Computed values

Crystal  Symmetry  System  Method  Remark  Theoretical direct band gap [eV]  experiment
RbK2H2F  I4/mmm  (110) surface, 11.2 Å film  HSE06  -  3.762  -
trigonal As2 Li3 Y1  P-3m1  (10-10)-oriented surface, 10.9 Å film  vdW-DF3-opt2  -  0.388  -
Mg5Se4Te  I-4m2  (100) surface, 4.3 Å film  HSE12s  -  3.230  -
rhombohedral Mg1 Pb1 Se2  R3m  (11-20)-oriented surface, 12.0 Å film  sX-LDA  -  1.873  -
TlGeF2Br  P21/m  sheet, 3 layers  HSE06  doubtful: the cell may not be fully relaxed  3.387  -
monoclinic ordered In0.4Al0.6N  C2  (100)-oriented surface, 7.3 Å film  r²SCAN+D3(BJ)  -  0.794  -
monoclinic ordered WS1.5Se0.5  P21/m  -  HSE06@PBE  -  1.922  -
orthorhombic Pb2 Se3 Sn1  Cmmm  (100)-oriented surface, 9.1 Å film  HSE06  -  0.816  Pb2 Se3 Sn1 (alloy, Fm-3m): band gap = 0.1 eV (film, doped, 2 K, infrared Landau-level magneto-spectroscopy)
SrCaI4  P2/m  sheet, 2 layers  rVV10  -  3.669  -
rhombohedral Ge1 Se1 Sn1 Te1  R3m  (010)-oriented surface, 4.2 Å film  HISS  -  1.580  -
monoclinic Cu1 La3 O6  P2/m  (110)-oriented surface, 9.5 Å film  r2SCAN  -  1.026  -
Ba3ZnN2O  P4/mmm  (110) surface, 11.5 Å film  PBEsol  -  0.357  -